Computed values

r2SCAN predicts that InGa4PBi4 in R3m has an atomic volume of 30.8 Å3/atom.

r2SCAN+D3(BJ) gives PtSnTe3S in P3m1 an atomic volume of 26.2 Å3/atom.

LDA predicts that spinel CdIn2O4 in Fd-3m has an atomic volume of 13.7 Å3/atom. When it is measured, the volume is 13.75 Å³/atom (diffraction).

PBEsol+U predicts that Tl2CdZnF6 in Fm-3m has an atomic volume of 15.4 Å3/atom.

r2SCAN gives LaScSb in P4/nmm an atomic volume of 28.7 Å3/atom.

r2SCAN predicts that D03 Fe3Si (-1.2% uniaxial deformation along [110]) has an atomic volume of 11.1 Å3/atom. Experimentally, unstrained Fe3Si (Fm-3m) has a volume of 11.34 Å³/atom (diffraction).

SevenNet-0+D3(BJ) (machine-learned potential) gives Ga2O3 in Pnma an atomic volume of 11.5 Å3/atom. When Ga2O3 (C2/m) is measured, the volume is 10.44 Å³/atom (273 K, diffraction).

N12 gives KZn2BSe3Cl2 in R32 an atomic volume of 27.8 Å3/atom.